r²SCAN run on teepleite (Na2[B(OH)4]Cl) finished: volume = 10.4 Å³ per atom [measured: volume 10.64 Å³/atom (diffraction)]
r²SCAN+rVV10 run on GeNb2O6 in C2/c, no. 15 finished: volume = 12.5 Å³ per atom
r²SCAN run on PbNb6Te8 in P-3, no. 147 finished: volume = 24.6 Å³ per atom
HSE06 run on Zn2MoO4(SeO3) in P2_1, no. 4 finished: volume = 14.4 Å³ per atom [measured: volume 13.87 Å³/atom (293 K, diffraction)]